DFT results

According to GGA-PBEsol, Cu6FeGeS8 (F-43m) (-2.4% biaxial strain in the (001) plane) has an average volume per atom of 17.1 Å^3/atom.
At the r²SCAN+rVV10 level, cubic Ag1 Mo3 (Pm-3m, No. 221) shows an average volume per atom of 15.6 Å^3/atom.
According to AM05, hexagonal Ga3 N2 P1 (P63mc, No. 186) (under an applied pressure of 6 GPa) has an average volume per atom of 13.6 Å^3/atom.
As measured, Si (Fd-3m) has a volume of 20.02 Å³/atom (298 K, diffraction). At the GGA-PBE level, hexagonal diamond Si (P63/mmc) shows an average volume per atom of 20.4 Å^3/atom.